Simulation summary

Calculations on PbGeC2 in P-4m2 (-2% uniaxial strain along [110]) with PET-OMat-S (machine-learned potential) yield a volume of 15 Å³/atom.
With PBEsol, we obtain for MgCdZn2O4 in R3m (+0.75% biaxial strain in the (11-20) plane) a volume of 13 Å³/atom.
With revTPSS, we obtain for rock-salt hafnium mononitride a volume of 11 Å³/atom. Measurements on it find a volume of 11.53 Å³/atom (diffraction).
Calculations on Pb2SeTe in R-3m with PBE yield a volume of 32 Å³/atom.
With LDA, we obtain for AlIn2GaAs2Sb2 in Pmm2 a volume of 28 Å³/atom.
With PBE, we obtain for Cs5Sr2As3 in I4/mmm a volume of 43 Å³/atom.
With PBEsol, we obtain for δ-tantalum mononitride a volume of 11 Å³/atom. Experiment gives TaN (P6/mmm) a volume of 11.28 Å³/atom (diffraction).
With r2SCAN, we obtain for HfW2CN2 in P3m1 (at 3 GPa) a volume of 11 Å³/atom.
With LDA, we obtain for InAlSb2 in Pmc21 a volume of 31 Å³/atom.
Calculations on ScZn2Ge2 in I4/mmm with r2SCAN yield a volume of 18 Å³/atom.
With PBE, we obtain for silver tantalate in C2/c a volume of 17 Å³/atom. Experimentally, AgTaO3 (R3c) has a volume of 12.10 Å³/atom (diffraction).
Calculations on In2AlSb3 in I-4m2 with PBEsol yield a volume of 33 Å³/atom.
Calculations on YBiV2O8 in I-4m2 (+1.5% biaxial strain in the (110) plane) with PBEsol yield a volume of 14 Å³/atom.
Calculations on WReTe4 in P-6m2 with rev-vdW-DF2 yield a volume of 26 Å³/atom.
Calculations on cubic double perovskite strontium aluminum tantalate with PET-MAD-S 1.6+D3(BJ) (machine-learned potential) yield a volume of 12 Å³/atom.
Calculations on BaSrRu2O6 in Amm2 (-1.5% biaxial strain in the (100) plane) with MACE-MPA-0 (machine-learned potential) yield a volume of 13 Å³/atom.